Calculated properties

Compound, Symmetry, Theory, Result, measured
TeSe3, P3121, HSE06, theoretical least direct gap 1.32 eV; theoretical band gap with spin-orbit coupling 0.99 eV, -
orthorhombic In4SnSe2S6, Pmma, HSE06, theoretical least direct gap 1.57 eV, -
rhombohedral MgZrN2, R3m, HSE06, theoretical least direct gap 2.71 eV; theoretical band gap with spin-orbit coupling 1.94 eV, -
cubic spinel zinc orthogermanate, -, HSE06, theoretical least direct gap 3.47 eV, Zn2GeO4 (R-3): band gap = 4.9 eV (300 K)
orthorhombic ZnAl2SiN4, Pmc2_1, HSE06, theoretical least direct gap 5.28 eV, -
NiAs-type MgTe, P63/mmc, HSE06, theoretical least direct gap 2.72 eV; theoretical band gap with spin-orbit coupling 1.24 eV, MgTe (F-43m): band gap = 3.5 eV (quoted in the Experimental column of Table 1); MgTe (phase not stated): band gap = 3.6 eV
tetragonal K8Tl3MgTaO3F12, I4mm, HSE06, theoretical least direct gap 4.56 eV, -
orthorhombic lead(II) zirconate, Pnma, r2SCAN, theoretical least direct gap 3.13 eV, -
Al2CS, C222, HSE06, theoretical least direct gap 2.35 eV, -
Li2CaO2, P-3m1, PBE0, theoretical least direct gap 7.38 eV; density 2.74 g/cm³, -
hexagonal tungsten dinitride, P6_3/mmc, HSE06, theoretical least direct gap 2.21 eV; theoretical band gap with spin-orbit coupling 1.73 eV; density 12.51 g/cm³; energy above competing phases 92 meV/atom, WN2 (phase not stated): density = 7.7 g/cm³ (298 K)
rhombohedral ScSbSi2Se6, R3, HSE06, theoretical least direct gap 2.39 eV; theoretical band gap with spin-orbit coupling 2.04 eV, -